First-principles data

Rb3Sr(PO4)2 in C2/m was studied in r²SCAN, where its formation energy per atom equals -2.52 eV/atom.

Within r²SCAN, ScMnSi₂ in Pbam, #55 is found to have a cell volume per atom of 14.8 Å^3/atom.

Within r2SCAN+rVV10, ordered Rb₀.₅K₀.₅PbSb in P3m1, #156 is found to have a lead 6p occupation number per atom of 2.5, a lead 6p band centre (filled states only, valence band top at zero) of -2.37 eV, an antimony 5s occupation number per atom of 1.7, an antimony 5s band centre (filled states only, valence band top at zero) of -8.84 eV, an antimony 5p occupation number per atom of 3.7 and an antimony 5p band centre (filled states only, valence band top at zero) of -2.02 eV.

LaN in Pmmn was studied in r²SCAN, where its pressure derivative of the band gap equals -57.2 meV/GPa, its calculated slope of Eg versus the natural logarithm of volume equals 6.90 eV, its calculated direct band gap deformation potential ∂Eg,dir/∂ln V equals 7.45 eV and its hydrostatic bulk modulus equals 121 GPa. In the lab, LaN (Fm-3m) shows a bulk modulus of 135.5 GPa (powder, high-pressure XRD).

Within r²SCAN, Ti₁₀FeAs₅ in I422, #97 is found to have a mean Bader effective charge QB of Ti of 1.04 e, a mean Bader effective charge QB of Fe of -1.44 e and a mean Bader effective charge QB of As of -1.79 e.

Within r²SCAN, FeSi-type AuBe is found to have a reflectivity at 450 nm of 50 %, a reflectivity at 550 nm of 63 %, a reflectivity at 633 nm of 69 % and a reflectivity at 650 nm of 71 %.

Within r²SCAN, ZrNiAl₂ in Cmcm, #63 (remark: metallic, and in good metals electrons carry most of the heat) is found to have a bulk modulus divided by modulus of rigidity of 1.69, a longitudinal acoustic velocity of 6.77 km s⁻¹, a vt of 3.90 km s⁻¹, a mean acoustic wave velocity of 4.33 km s⁻¹, a T_Debye of 515 K and a minimum lattice thermal conductivity of 1.3 W/mK.

RbK₂OsO₄ in I4̄m2, #119 was studied in r²SCAN, where its absolute value of the spin moment μS at the Os site (SOC included) equals 0.32 μB.

(C12H14N2)Br2 in P-1 was studied in r2SCAN+rVV10, where its calculated smallest valence-to-conduction band separation at the same k-point equals 2.43 eV.

Within r²SCAN, LaAu2 in P6/mmm is found to have a cell volume per atom of 24.3 Å^3/atom.

ordered Hf₀.₅Zr₀.₅Bi₂ in P2/m, #10 was studied in r2SCAN+rVV10, where its ε1 at 633 nm equals -4.1 and its optical dielectric constant (imaginary part, 633 nm) equals 33.

C2H6NO4RbS2 in P21/c was studied in r2SCAN+rVV10, where its energy separation between the two highest valence bands equals 0.00 eV.